DFT results

Compound  Space group  System  Theory  Result  experimental value
silver carbonate  P2₁/m  Ni at the Ag position (Ni_Ag), 1 in 12  DFT-HSE06  calculated maximum bandgap in the neighbourhood of the Fermi energy 1.440 eV; calculated gap between the highest occupied and lowest unoccupied levels 1.440 eV; total magnetic moment per cell 1 μ_B; maximum atom-resolved spin moment 0.935 μ_B  undoped Ag2CO3 (monoclinic, P21/m): band gap 2.36 eV (powder, UV-vis diffuse reflectance)
Hf3TiSe5Te3  P3m1  -  TASK  electronic density of states near the Fermi level (within about 0.4 eV) 0.225 states/eV per atom  -
K₃Ag₃SbAs  R3m  -  DFT-HSE06  formation energy -0.41 eV per atom  -
Ti₂BiSb  P2₁  -  vdW-DF-C09  electronic density of states near the Fermi level (within about 0.4 eV) 0.683 states/eV per atom  -